Relaxed structures from a DFT study of Fe on Pb's site in PbZrO3 (Pbam)

They can include metastable forms and reference structures, such as a clean host or a free molecule. Learned potentials proposed many of the starting structures, and made any amorphous part.

A periodic cell (FeO48Pb15Zr16, charge -2, atomic moments summing to 3.6 μB), relaxed in r2SCAN:
80
Lattice="-5.9157 0 8.2202 5.9157 0 8.2202 0 11.8259 0" pbc="T T T"
O 0.009 3.031 1.633
O -0.193 9.067 1.876
Zr -1.373 7.4 2.046
O 0.289 0.277 2.096
Zr -1.468 1.494 2.074
Zr 1.418 4.402 2.065
O 0.106 6.002 2.2
Fe 0.383 0.322 4.104
O -1.288 1.798 4.106
O 1.647 4.136 4.108
Pb -1.798 4.524 4.103
Pb 1.81 7.333 4.112
O -1.563 7.629 4.108
Pb -1.729 10.289 4.129
O 1.563 10.271 4.105
O 3.031 5.891 5.749
O -2.854 5.844 5.803
O 0.12 6.017 6.022
O -2.811 11.75 6.003
O 0.291 0.281 6.112
Zr -1.463 1.504 6.141
Zr -4.376 10.361 6.104
Zr 4.366 1.447 6.158
Zr 1.424 4.404 6.15
Zr -1.375 7.398 6.172
Zr 1.526 10.374 6.168
O 3.174 11.637 6.202
O -3.21 8.637 6.346
O -0.213 9.084 6.323
O -2.838 3.026 6.443
O 3.059 3.023 6.437
O 2.73 8.684 6.379
O 0.01 3.038 6.581
Pb 4.664 10.363 8.143
O 4.702 1.148 8.202
O -1.209 1.153 8.231
Pb -4.735 1.468 8.236
Pb 1.176 1.476 8.203
Pb -1.719 4.312 8.189
Pb 4.203 4.305 8.247
O -4.139 4.837 8.222
O 1.777 4.842 8.213
O -1.747 7.104 8.218
O 4.163 7.115 8.217
Pb -4.174 7.437 8.222
Pb 1.75 7.434 8.215
O -4.68 10.589 8.151
Pb -1.267 10.373 8.288
O 1.232 10.591 8.275
O -2.854 3.029 10.002
O 0.073 2.952 10.024
O 3.08 3.024 9.988
O -3.173 8.691 10.048
O 2.72 8.658 10.11
O -0.265 9.088 10.07
O -2.748 11.642 10.224
Zr -1.554 1.448 10.274
Zr 1.428 4.448 10.252
Zr -1.414 7.388 10.262
Zr -4.391 10.369 10.262
Zr 1.528 10.362 10.314
O 0.091 6.013 10.427
O 0.156 0.16 10.54
O 3.097 11.741 10.456
O 3.055 5.849 10.63
O -2.891 5.894 10.684
Pb 1.134 1.494 12.319
O -1.317 1.778 12.326
O 1.652 4.114 12.327
Pb -1.828 4.436 12.321
Pb 1.837 7.395 12.334
O -1.611 7.803 12.328
O 1.02 10.005 12.32
Pb -1.309 10.25 12.331
O 0.162 0.159 14.107
O 0.098 6.02 14.232
Zr 1.429 4.444 14.403
Zr -1.413 7.386 14.392
O 0.067 2.956 14.633
O -0.269 9.093 14.572

A periodic cell (FeO48Pb15Zr16, charge -4), relaxed in r2SCAN with forces of up to 0.14 eV/Å left:
80
Lattice="-5.9157 0 8.2202 5.9157 0 8.2202 0 11.8259 0" pbc="T T T"
O -0.067 8.861 1.735
O 0.302 2.663 1.812
Zr -1.45 1.541 2.036
Zr 1.407 4.41 2.048
Zr -1.403 7.399 2.058
O -0.188 11.578 2.141
O -0.053 5.863 2.243
Fe 0.101 2.703 3.881
O -1.337 1.371 4.085
O 1.663 3.904 4.053
O -1.73 7.746 4.093
O 1.284 10.076 4.106
Pb -1.185 10.682 4.149
Pb -1.515 4.518 4.153
Pb 1.824 7.328 4.194
O 2.902 5.81 5.73
O -0.048 5.847 5.944
O -2.912 0.078 6.099
Zr 4.346 1.428 6.139
Zr -1.262 1.678 6.139
Zr 1.294 4.226 6.061
O -3.23 6.187 6.054
Zr -1.402 7.41 6.134
Zr 1.572 10.343 6.145
O -0.084 11.687 6.087
O 3.06 11.709 6.052
Zr -4.298 10.441 6.158
O 2.776 8.66 6.296
O -0.086 8.892 6.343
O -2.761 3.121 6.396
O 3.04 2.988 6.45
O -2.99 8.891 6.465
O 0.063 2.982 7.151
Pb -1.221 10.507 7.959
Pb -4.594 1.524 8.078
Pb 4.066 4.425 8.08
Pb -4.146 7.455 8.07
O 4.775 1.153 8.155
O -4.277 4.718 8.219
O 1.77 4.833 8.174
O 4.149 7.033 8.193
O -1.711 7.112 8.211
O 1.233 10.531 8.218
O -4.672 10.683 8.202
O -1.231 1.072 8.295
Pb -1.688 4.397 8.282
Pb 1.764 7.355 8.277
Pb 4.744 10.443 8.438
Pb 1.298 1.516 8.466
O 3.063 3.047 9.929
O -2.757 3.081 9.968
O 2.912 8.838 9.989
O 0.201 2.789 10.108
O -3.113 8.734 10.079
Zr -1.445 7.423 10.244
O -0.082 8.913 10.236
Zr 1.579 10.359 10.249
O 2.94 0.031 10.299
Zr -1.586 1.444 10.29
Zr 1.434 4.482 10.27
Zr -4.363 10.345 10.304
O -0.136 5.806 10.352
O 2.747 6.115 10.415
O -2.927 11.765 10.432
O -2.995 5.888 10.668
O 0.02 11.81 10.664
Pb 1.14 1.558 12.342
O -1.293 1.819 12.336
O 1.486 4.184 12.311
Pb -1.731 4.538 12.324
Pb 1.803 7.411 12.302
O -1.659 7.653 12.331
O 1.458 10.018 12.332
Pb -1.047 10.307 12.286
O 0.034 11.817 13.978
O -0.161 5.776 14.238
Zr 1.442 4.469 14.37
Zr -1.403 7.407 14.385
O -0.032 8.87 14.525
O 0.212 2.781 14.552

A periodic cell (FeO48Pb15Zr16, charge -4, atomic moments summing to 2.2 μB), relaxed in r2SCAN with forces of up to 0.16 eV/Å left:
80
Lattice="-5.9157 0 8.2202 5.9157 0 8.2202 0 11.8259 0" pbc="T T T"
O -0.057 8.832 1.745
O 0.283 2.673 1.786
Zr 1.421 4.411 2.039
Zr -1.415 7.387 2.077
O -0.199 11.564 2.139
O -0.081 5.811 2.323
Fe 0.21 2.609 3.951
O 1.795 3.88 4.036
O -1.361 1.365 4.058
O -1.765 7.801 4.091
O 1.278 10.086 4.103
Pb 1.837 7.348 4.199
Pb -1.203 10.665 4.156
Pb -1.49 4.569 4.261
O 2.891 5.825 5.741
O -0.068 5.847 5.919
Zr 1.292 4.213 6.049
O 3.051 11.711 6.042
O -2.927 0.095 6.105
Zr 4.341 1.425 6.128
Zr -1.264 1.677 6.144
O -3.262 6.211 6.075
Zr -1.418 7.426 6.128
Zr 1.565 10.342 6.144
O -0.102 11.671 6.085
Zr -4.299 10.45 6.154
O 2.791 8.676 6.284
O -0.079 8.881 6.329
O -2.754 3.156 6.374
O 3.052 2.985 6.467
O -2.988 8.907 6.474
O 0.049 2.994 7.164
Pb -1.227 10.501 7.96
O 4.768 1.133 8.148
Pb -4.597 1.527 8.076
Pb 4.071 4.428 8.071
Pb -4.14 7.461 8.057
O -4.288 4.717 8.23
O 1.774 4.814 8.177
O 4.166 7.035 8.204
O -1.703 7.124 8.204
O 1.224 10.54 8.214
O -4.68 10.678 8.201
O -1.224 1.064 8.289
Pb -1.674 4.422 8.285
Pb 1.767 7.328 8.291
Pb 1.293 1.518 8.445
Pb 4.741 10.402 8.429
O -2.743 3.084 9.939
O 3.111 3.07 9.98
O 2.936 8.858 9.97
O 0.221 2.776 10.109
O -3.092 8.756 10.089
Zr 4.45 1.507 10.223
Zr -1.442 7.421 10.236
O -0.061 8.894 10.23
Zr 1.577 10.348 10.244
O 2.921 0.042 10.275
Zr -1.582 1.442 10.285
Zr 1.441 4.482 10.274
O -0.143 5.793 10.317
Zr -4.363 10.347 10.303
O 2.709 6.154 10.396
O -2.948 11.789 10.428
O -3.007 5.901 10.638
O 0.01 11.797 10.661
Pb 1.133 1.563 12.334
O -1.298 1.825 12.329
O 1.468 4.208 12.315
Pb -1.75 4.536 12.326
Pb 1.77 7.412 12.309
O -1.645 7.638 12.326
O 1.463 10.011 12.329
Pb -1.051 10.31 12.291
O 0.026 11.811 13.969
O -0.167 5.775 14.265
Zr 1.43 4.471 14.372
Zr -1.408 7.402 14.389
O -0.028 8.867 14.522
O 0.212 2.776 14.551

A periodic cell (FeO48Pb15Zr16, charge -3, atomic moments summing to 1.3 μB), relaxed in r2SCAN with forces of up to 0.10 eV/Å left:
80
Lattice="-5.9157 0 8.2202 5.9157 0 8.2202 0 11.8259 0" pbc="T T T"
O 0.001 3.013 1.623
Zr -1.387 7.394 2.047
Zr -1.484 1.52 2.094
Zr 1.405 4.403 2.065
O -0.19 9.069 2.083
O 0.183 0.232 2.219
O 0.072 5.979 2.186
Zr 1.51 10.434 2.281
Fe 0.133 0.355 4.109
O -1.376 1.943 4.107
O 1.648 4.135 4.106
Pb -1.808 4.588 4.102
Pb 1.802 7.365 4.104
O -1.665 7.507 4.107
O 2.186 9.696 4.108
Pb -1.532 10.249 4.108
O 3.051 5.855 5.794
O -2.882 5.834 5.853
Zr 1.511 10.435 5.933
O 0.182 0.231 5.998
O 0.076 5.98 6.028
Zr -1.484 1.52 6.119
Zr 1.406 4.402 6.147
O -0.189 9.068 6.137
O 3.205 11.619 6.123
O -2.814 11.732 6.076
Zr 4.354 1.462 6.153
Zr -1.384 7.392 6.167
Zr -4.391 10.396 6.198
O -3.189 8.677 6.323
O 3.042 3.003 6.448
O -2.9 3.006 6.507
O 2.74 8.65 6.45
O 0 3.014 6.587
O -1.218 1.11 8.242
O 4.697 1.106 8.193
Pb -4.747 1.524 8.162
Pb -1.76 4.34 8.191
Pb 4.159 4.342 8.241
O -4.166 4.839 8.236
O 1.749 4.837 8.198
O -1.725 7.122 8.195
O 4.194 7.121 8.238
Pb -4.178 7.53 8.244
Pb 1.738 7.53 8.191
Pb -1.243 10.431 8.242
Pb 4.668 10.424 8.188
O 1.194 10.561 8.183
Pb 1.167 1.524 8.273
O -4.724 10.556 8.251
O 3.02 3.011 9.929
O 0.067 2.946 9.972
O -2.871 3.006 9.989
O -3.176 8.65 9.986
O 2.732 8.684 10.105
O -0.252 9.112 10.131
Zr 1.409 4.479 10.248
Zr -1.437 7.416 10.247
Zr 1.526 10.394 10.237
Zr -1.564 1.462 10.282
O -2.714 11.621 10.309
O 0.055 6.002 10.432
O 3.099 11.737 10.362
O 0.195 0.19 10.5
O 3.03 5.838 10.581
O -2.869 5.859 10.641
Pb 1.168 1.455 12.325
O -1.258 1.774 12.327
O 1.63 4.103 12.328
Pb -1.817 4.509 12.322
Pb 1.794 7.489 12.334
O -1.587 7.752 12.327
O 1.371 10.089 12.327
Pb -1.323 10.223 12.329
O 0.198 0.192 14.155
O 0.062 6.008 14.22
Zr 1.41 4.476 14.406
Zr -1.438 7.415 14.405
O -0.256 9.114 14.52
O 0.062 2.95 14.69

A periodic cell (FeO48Pb15Zr16, charge -3, atomic moments summing to 2.9 μB), relaxed in r2SCAN:
80
Lattice="-5.9157 0 8.2202 5.9157 0 8.2202 0 11.8259 0" pbc="T T T"
O 0.307 2.652 1.758
O -0.066 8.837 1.788
Zr -1.463 1.534 2.04
Zr 1.417 4.386 2.104
Zr -1.432 7.398 2.091
O -0.204 11.571 2.132
O -0.09 5.818 2.295
O -1.32 1.339 4.103
Fe 0.253 2.638 4.09
O 1.85 3.894 4.104
Pb -1.478 4.629 4.127
Pb 1.872 7.413 4.102
O -1.79 7.85 4.105
O 1.264 10.102 4.106
Pb -1.193 10.597 4.104
O 2.874 5.922 5.775
O -0.097 5.82 5.933
O 2.94 0.015 6.045
O -3.026 0.103 6.121
Zr 4.351 1.456 6.145
Zr 1.407 4.382 6.102
O -3.289 6.219 6.079
Zr -1.437 7.405 6.122
Zr 1.556 10.361 6.14
O -0.21 11.57 6.079
Zr -1.457 1.539 6.167
Zr -4.354 10.386 6.171
O -2.738 3.151 6.336
O 2.848 8.771 6.301
O 3.214 3.129 6.415
O -0.06 8.834 6.424
O 0.315 2.648 6.475
O -2.962 8.924 6.513
Pb -1.204 10.403 7.978
Pb -4.628 1.495 8.14
Pb 4.17 4.441 8.128
Pb -4.167 7.418 8.084
O 4.727 1.166 8.175
O 1.732 4.696 8.166
O -1.751 7.035 8.209
O 4.168 7.035 8.222
O 1.223 10.649 8.22
O -4.695 10.654 8.21
O -1.193 1.165 8.254
Pb 1.288 1.491 8.294
Pb -1.737 4.438 8.306
O -4.187 4.697 8.262
Pb 1.751 7.41 8.349
Pb 4.714 10.399 8.457
O 2.943 8.907 9.926
O -2.712 3.121 10.005
O 0.241 2.757 10.06
O 3.168 3.138 10.093
O -3.075 8.767 10.133
O -0.014 8.844 10.117
Zr -1.427 7.397 10.242
O 2.902 0.085 10.309
Zr -1.562 1.459 10.284
Zr 1.435 4.453 10.272
O -0.177 5.749 10.288
Zr -4.358 10.365 10.293
Zr 1.562 10.382 10.259
O -2.966 0.007 10.388
O 2.647 6.197 10.354
O -3.036 5.921 10.654
O -0.03 11.776 10.682
Pb 1.14 1.554 12.333
O -1.269 1.855 12.325
O 1.398 4.22 12.326
Pb -1.696 4.487 12.34
Pb 1.735 7.378 12.32
O -1.599 7.635 12.326
O 1.419 9.99 12.326
Pb -1.086 10.331 12.316
O -0.036 11.772 13.968
Zr 1.434 4.458 14.378
O -0.19 5.737 14.359
Zr -1.428 7.4 14.408
O 0 8.831 14.54
O 0.252 2.75 14.584

A periodic cell (FeO48Pb15Zr16, charge -1, atomic moments summing to 1 μB), relaxed in r2SCAN with forces of up to 0.19 eV/Å left:
80
Lattice="-5.9157 0 8.2202 5.9157 0 8.2202 0 11.8259 0" pbc="T T T"
O 0.019 3.016 1.607
Zr -1.377 7.413 2.033
O -0.21 9.086 1.965
Zr -1.472 1.496 2.073
Zr 1.422 4.401 2.056
O 0.219 0.219 2.197
O 0.106 6.005 2.179
Fe 0.238 0.239 4.099
O -1.153 1.737 4.099
O 1.634 4.175 4.099
Pb -1.814 4.601 4.104
Pb 1.803 7.286 4.084
O -1.615 7.563 4.1
Pb -1.623 10.264 4.089
O 1.509 10.463 4.1
O 3.006 5.91 5.748
O -2.874 5.843 5.83
O 0.208 0.207 6.002
O 0.091 5.993 6.025
O -2.83 11.733 5.951
Zr -1.473 1.494 6.126
Zr 1.419 4.406 6.141
Zr 4.356 1.459 6.151
Zr -1.38 7.415 6.166
Zr -4.399 10.372 6.164
Zr 1.535 10.381 6.155
O 3.178 11.645 6.237
O -3.19 8.683 6.302
O -0.199 9.076 6.25
O -2.84 3.017 6.413
O 3.075 3.043 6.431
O 2.732 8.706 6.366
O 0.023 3.012 6.592
O -1.186 1.116 8.212
O 4.731 1.114 8.208
Pb -4.733 1.544 8.227
Pb 1.182 1.546 8.194
Pb -1.729 4.342 8.161
O -4.141 4.839 8.213
O 1.776 4.836 8.206
O -1.763 7.139 8.212
O 4.156 7.136 8.211
Pb -4.159 7.415 8.216
Pb 1.757 7.417 8.201
Pb 4.637 10.398 8.152
O -4.726 10.62 8.18
O 1.191 10.621 8.24
Pb 4.185 4.346 8.254
Pb -1.272 10.4 8.26
O 0.097 2.914 9.983
O -2.845 3.038 9.985
O 3.072 3.012 10.002
O -3.196 8.696 10.07
O 2.72 8.679 10.121
O -0.265 9.107 10.103
O -2.736 11.64 10.185
Zr -1.561 1.457 10.27
Zr 1.417 4.459 10.252
Zr -1.422 7.404 10.266
Zr -4.383 10.383 10.265
Zr 1.515 10.375 10.255
O 0.074 6.011 10.403
O 3.093 11.727 10.47
O 0.128 0.126 10.598
O 3.046 5.843 10.592
O -2.906 5.908 10.674
Pb 1.13 1.476 12.325
O -1.33 1.798 12.32
O 1.618 4.139 12.32
Pb -1.834 4.447 12.324
Pb 1.812 7.409 12.317
O -1.604 7.795 12.32
O 1.265 10.012 12.319
Pb -1.195 10.3 12.321
O 0.124 0.121 14.042
O 0.066 6.004 14.239
Zr 1.415 4.46 14.387
Zr -1.425 7.403 14.373
O -0.263 9.104 14.535
O 0.1 2.911 14.654

A periodic cell (FeO48Pb15Zr16, charge -1, atomic moments summing to 3 μB), relaxed in r2SCAN with forces of up to 0.13 eV/Å left:
80
Lattice="-5.9157 0 8.2202 5.9157 0 8.2202 0 11.8259 0" pbc="T T T"
O -0.044 8.892 1.726
O 0.073 2.895 1.806
Zr -1.386 7.406 2.042
Zr -1.377 1.514 2.061
Zr 1.413 4.387 2.058
O -0.001 5.911 2.248
O -0.281 11.62 2.204
Fe 2.475 0.309 4.11
O -1.762 1.681 4.11
O 1.666 4.202 4.11
Pb -1.777 4.529 4.106
Pb 1.782 7.232 4.112
O -1.594 7.794 4.11
O 1.252 10.232 4.11
Pb -1.222 10.44 4.114
O -2.951 5.929 5.739
O 2.927 5.981 5.8
O 0.007 5.918 5.973
O -0.277 11.626 6.017
O -3.203 0.216 6.081
O 2.738 0.196 6.089
Zr -1.377 1.517 6.159
Zr 1.416 4.388 6.162
Zr -1.383 7.406 6.18
Zr -4.389 10.348 6.174
Zr 1.509 10.36 6.183
O 0.068 2.903 6.409
O 3.144 3.169 6.438
O -3.045 8.823 6.406
O 2.87 8.853 6.395
O -2.847 3.068 6.482
O -0.05 8.899 6.493
Pb -4.126 1.427 8.101
O -1.609 1.186 8.218
O 4.305 1.184 8.223
Pb -1.736 4.377 8.212
Pb 4.18 4.375 8.229
O -4.177 4.832 8.214
O 1.74 4.833 8.228
O -1.76 7.045 8.222
O 4.156 7.044 8.219
Pb 1.763 7.456 8.173
Pb -1.174 10.406 8.206
Pb 4.738 10.397 8.24
O -4.673 10.734 8.211
O 1.243 10.735 8.23
Pb 1.79 1.427 8.34
Pb -4.153 7.455 8.272
O 3.074 3.072 9.96
O -2.768 3.172 10.008
O 2.883 8.835 10.026
O -3.041 8.856 10.048
O -0.05 8.913 10.023
O 0.135 2.833 10.086
Zr -1.448 1.508 10.283
Zr 1.408 4.429 10.27
Zr -1.394 7.39 10.282
Zr 1.529 10.347 10.268
Zr -4.407 10.36 10.258
O -3.178 0.196 10.352
O 2.708 0.222 10.36
O -0.009 5.89 10.46
O -0.208 11.685 10.503
O -2.993 5.983 10.639
O 2.958 5.935 10.702
Pb 1.709 1.44 12.333
O -1.731 1.711 12.331
O 1.71 4.029 12.331
Pb -1.861 4.411 12.323
Pb 1.84 7.375 12.342
O -1.598 7.724 12.33
O 1.434 10.155 12.33
Pb -1.134 10.308 12.332
O 0.004 5.902 14.197
O -0.204 11.69 14.154
Zr -1.45 1.509 14.379
Zr 1.408 4.427 14.392
Zr -1.395 7.388 14.379
O 0.13 2.837 14.577
O -0.058 8.918 14.637

A periodic cell (FeO48Pb15Zr16, charge +1, atomic moments summing to 2.9 μB), relaxed in r2SCAN with forces of up to 0.25 eV/Å left:
80
Lattice="-5.9157 0 8.2202 5.9157 0 8.2202 0 11.8259 0" pbc="T T T"
O 0.066 2.892 1.716
O -0.042 8.899 1.847
Zr -1.379 1.509 2.057
Zr 1.406 4.386 2.074
Zr -1.401 7.394 2.068
O -0.276 11.621 2.212
O 0.02 5.92 2.276
Fe 2.639 0.301 4.109
O -1.716 1.731 4.11
O 1.661 4.155 4.11
Pb -1.744 4.57 4.107
Pb 1.775 7.223 4.116
O -1.655 7.754 4.11
Pb -1.397 10.578 4.121
O 1.561 10.588 4.11
O 2.968 5.924 5.75
O -2.921 5.878 5.789
O -3.111 0.12 5.92
O 2.728 0.197 5.932
O 0.03 5.928 5.943
O -0.265 11.633 6.007
Zr 1.409 4.385 6.148
Zr -1.379 1.512 6.166
Zr -1.397 7.394 6.153
Zr 1.452 10.306 6.225
Zr -4.388 10.369 6.187
O -3.086 8.783 6.362
O 2.842 8.822 6.368
O -0.053 8.909 6.368
O 0.058 2.903 6.5
O -2.901 2.993 6.532
O 3.075 3.077 6.548
O -1.649 1.089 8.239
O 4.268 1.083 8.201
Pb -4.152 1.591 8.188
Pb -1.74 4.42 8.191
Pb 4.174 4.418 8.249
O -4.179 4.855 8.214
O 1.735 4.855 8.227
O -1.768 7.069 8.211
O 4.149 7.069 8.227
Pb -4.154 7.426 8.219
Pb 1.763 7.429 8.226
Pb -1.183 10.434 8.244
Pb 4.725 10.425 8.22
O -4.598 10.724 8.227
O 1.319 10.724 8.214
Pb 1.766 1.585 8.265
O 3.022 2.997 9.908
O -2.838 3.08 9.895
O -0.077 8.932 10.035
O 0.111 2.857 10.098
O -3.063 8.832 10.07
O 2.851 8.805 10.062
Zr -1.399 1.526 10.233
Zr -4.463 10.305 10.217
Zr 1.415 4.464 10.286
Zr -1.4 7.405 10.267
Zr 1.53 10.366 10.258
O 2.791 0.134 10.512
O -3.197 0.205 10.506
O -0.015 5.897 10.452
O -0.187 11.701 10.46
O 2.987 5.885 10.65
O -2.954 5.928 10.688
Pb 1.745 1.461 12.335
O -1.921 1.558 12.33
O 1.73 4.029 12.331
Pb -1.826 4.542 12.324
Pb 1.821 7.426 12.35
O -1.565 7.718 12.329
O 1.335 10.066 12.33
Pb -1.063 10.213 12.338
O 0.002 5.914 14.205
O -0.173 11.715 14.187
Zr -1.4 1.525 14.429
Zr 1.415 4.462 14.376
Zr -1.401 7.404 14.394
O 0.104 2.865 14.568
O -0.092 8.946 14.614

A periodic cell (FeO48Pb15Zr16, charge +1, atomic moments summing to 4.8 μB), relaxed in r2SCAN with forces of up to 0.13 eV/Å left:
80
Lattice="-5.9157 0 8.2202 5.9157 0 8.2202 0 11.8259 0" pbc="T T T"
O 0.07 2.897 1.741
O -0.072 8.925 1.815
Zr -1.385 1.51 2.06
Zr 1.411 4.392 2.08
Zr -1.4 7.394 2.066
O 0.04 5.931 2.283
O -0.228 11.667 2.269
Fe 2.457 0.461 4.111
O -1.727 1.781 4.109
O 1.678 4.082 4.11
Pb -1.751 4.555 4.105
Pb 1.779 7.266 4.119
O -1.63 7.729 4.11
O 1.529 10.465 4.109
Pb -1.309 10.555 4.13
O 2.986 5.92 5.718
O -2.901 5.869 5.798
O -3.082 0.086 5.891
O 0.057 5.949 5.936
O -0.206 11.691 5.939
O 2.73 0.188 5.975
Zr 1.415 4.389 6.143
Zr -1.385 1.515 6.164
Zr -1.394 7.394 6.158
Zr 1.462 10.299 6.225
Zr -4.378 10.368 6.187
O -3.118 8.754 6.332
O 2.825 8.797 6.385
O -0.092 8.947 6.39
O 0.054 2.917 6.475
O -2.906 2.994 6.533
O 3.072 3.068 6.542
O -1.624 1.098 8.225
O 4.293 1.093 8.216
Pb 1.784 1.565 8.211
Pb -1.747 4.41 8.183
O -4.178 4.857 8.224
O 1.736 4.856 8.217
O -1.771 7.067 8.214
O 4.149 7.067 8.223
Pb -4.163 7.423 8.209
Pb 1.753 7.427 8.241
Pb 4.718 10.387 8.183
O -4.633 10.711 8.216
O 1.282 10.714 8.225
Pb -4.138 1.573 8.252
Pb 4.168 4.408 8.258
Pb -1.194 10.394 8.295
O 3.021 3.002 9.906
O -2.838 3.07 9.9
O -3.071 8.814 10.047
O -0.091 8.937 10
O 0.106 2.869 10.083
O 2.828 8.782 10.084
Zr -1.38 1.526 10.227
Zr -4.454 10.295 10.22
Zr 1.423 4.461 10.279
Zr -1.398 7.402 10.269
Zr 1.538 10.363 10.26
O 2.806 0.111 10.53
O -3.205 0.201 10.462
O -0.001 5.91 10.463
O -0.204 11.68 10.462
O 3.004 5.877 10.637
O -2.941 5.924 10.716
Pb 1.76 1.471 12.335
O -1.853 1.575 12.33
O 1.724 4.048 12.33
Pb -1.828 4.507 12.322
O -1.542 7.798 12.328
O 1.233 10.037 12.329
Pb 1.818 7.418 12.357
Pb -1.07 10.24 12.352
O 0.027 5.939 14.195
O -0.175 11.708 14.181
Zr -1.381 1.528 14.436
Zr 1.423 4.458 14.383
Zr -1.4 7.401 14.394
O 0.09 2.889 14.583
O -0.12 8.967 14.633

A periodic cell (FeO48Pb15Zr16, charge +3, atomic moments summing to 2.9 μB), relaxed in r2SCAN with forces of up to 0.13 eV/Å left:
80
Lattice="-5.9157 0 8.2202 5.9157 0 8.2202 0 11.8259 0" pbc="T T T"
O 0.132 2.868 1.556
Zr -1.428 7.369 2.032
O -0.104 8.895 1.973
Zr -1.407 1.452 2.071
Zr 1.475 4.358 2.066
O -0.144 5.716 2.13
O -0.091 11.699 2.095
Pb -1.726 4.511 4.013
Pb 1.797 7.513 3.99
Pb -1.136 10.161 3.984
O -1.646 7.723 4.115
O 1.306 10.094 4.114
O -0.861 1.869 4.198
O 1.173 3.748 4.152
Fe 0.812 2.173 5.067
O 3.079 5.762 5.694
O 0.503 0.585 5.858
O 2.422 2.469 5.893
O -2.865 5.801 5.861
O 3.272 11.484 6.027
O -2.758 11.621 5.992
Zr 4.355 1.381 6.089
O 0.109 6.076 6.058
Zr -4.379 10.344 6.146
Zr 1.595 10.353 6.146
Zr -1.663 1.416 6.214
Zr 1.501 4.681 6.203
Zr -1.433 7.451 6.177
O -3.246 8.608 6.325
O -0.296 9.186 6.32
O -2.987 2.892 6.372
O -0.055 3.069 6.364
O 2.662 8.642 6.373
Pb -4.798 1.572 8.05
Pb -1.824 4.495 8.1
O -1.156 1.153 8.163
O 4.487 1.254 8.196
O 1.794 4.581 8.177
O -4.159 4.736 8.23
O -1.804 7.024 8.224
O 4.179 7.065 8.199
O -4.653 10.421 8.195
O 1.207 10.72 8.185
Pb 1.304 1.409 8.332
Pb -4.226 7.528 8.256
Pb 1.748 7.542 8.33
Pb -1.216 10.336 8.336
Pb 4.723 10.373 8.284
Pb 4.46 4.378 8.481
O 2.891 8.835 9.967
O -0.071 8.888 9.982
O 0.265 2.743 10.122
O -2.713 3.148 10.06
O -3.126 8.708 10.099
Zr 1.459 4.433 10.246
Zr -1.544 1.466 10.264
O 3.243 3.154 10.279
Zr -1.426 7.392 10.267
Zr -4.351 10.438 10.272
Zr 1.561 10.396 10.302
O -2.883 11.792 10.301
O -0.144 5.76 10.419
O 2.915 0.124 10.452
O 0.021 11.818 10.511
O 2.886 5.957 10.605
O -3.037 5.867 10.736
Pb -1.495 4.512 12.12
Pb 1.175 1.529 12.156
O -1.256 1.762 12.304
O 1.471 4.119 12.331
O -1.664 7.761 12.311
O 1.357 10.011 12.31
Pb -1.183 10.296 12.424
Pb 1.755 7.382 12.454
O 0.119 0.123 14.166
O 0.08 6.03 14.178
Zr 1.376 4.46 14.349
Zr -1.435 7.392 14.384
O -0.272 9.072 14.467
O -0.082 2.993 14.698

A periodic cell (FeO48Pb15Zr16, charge +3, atomic moments summing to 2.9 μB), relaxed in r2SCAN with forces of up to 0.18 eV/Å left:
80
Lattice="-5.9157 0 8.2202 5.9157 0 8.2202 0 11.8259 0" pbc="T T T"
O -0.137 8.927 1.91
O 0.209 2.778 2.029
Zr 1.433 4.419 1.991
Zr -1.421 7.381 2.055
O -0.099 5.792 2.193
O -0.164 11.703 2.336
Pb 1.183 1.586 3.903
Pb -1.634 4.386 3.892
O -1.31 1.773 4.147
O 1.627 4.106 4.094
Pb 1.784 7.366 4.112
O -1.605 7.708 4.144
O 1.253 10.005 4.13
Pb -1.134 10.29 4.059
O -2.887 5.771 5.786
O 2.969 5.939 5.833
O 3.033 11.752 5.923
O -0.105 11.695 5.956
Zr 1.456 4.445 6.132
O 0.088 5.951 6.127
O -3.135 0.141 6.184
Zr -1.365 1.461 6.161
Zr 4.327 1.455 6.184
Zr -4.434 4.521 6.172
Zr -1.385 7.34 6.172
Zr -4.399 10.223 6.211
Zr 1.56 10.352 6.154
Fe -4.41 1.446 6.336
O 3.166 3.1 6.31
O -3.103 2.706 6.446
O 0.122 2.874 6.399
O -3.123 8.679 6.368
O 2.767 8.71 6.385
O -0.114 8.914 6.518
Pb 1.72 7.45 8.1
O 4.334 1.169 8.222
Pb 1.315 1.477 8.2
Pb 4.215 4.381 8.171
O 1.836 4.719 8.217
O -4.087 4.784 8.201
O -1.798 7.02 8.241
O 4.153 7.062 8.233
Pb -1.137 10.312 8.165
O -4.702 10.415 8.247
O -1.143 1.155 8.26
Pb -1.673 4.54 8.333
Pb 4.747 10.305 8.3
O 1.263 10.717 8.263
Pb -4.16 7.492 8.366
O 0.351 2.711 10.083
O 3.281 3.246 10.129
O -3.077 8.788 10.104
O 2.87 8.861 10.142
O -0.144 9.034 10.094
Zr -1.635 1.446 10.208
Zr 4.452 1.501 10.211
O -2.654 3.211 10.166
Zr 1.491 4.525 10.237
O -0.117 5.779 10.311
Zr -1.42 7.397 10.299
Zr -4.383 10.383 10.272
Zr 1.523 10.353 10.32
O -3.053 0.082 10.519
O -3.016 5.979 10.599
O -0.051 0.029 10.689
O 2.63 0.385 10.653
O 2.885 5.967 10.721
Pb 1.104 1.623 11.838
O -1.168 1.848 12.314
O 1.578 3.853 12.313
Pb -1.782 4.411 12.266
O -1.598 7.745 12.336
Pb -1.201 10.232 12.312
Pb 1.865 7.456 12.369
O 1.285 10.031 12.377
O 0.033 5.898 14.235
O 0.21 0.197 14.286
Zr -1.422 7.355 14.394
O -0.264 9.099 14.548
O 0.251 2.728 14.682
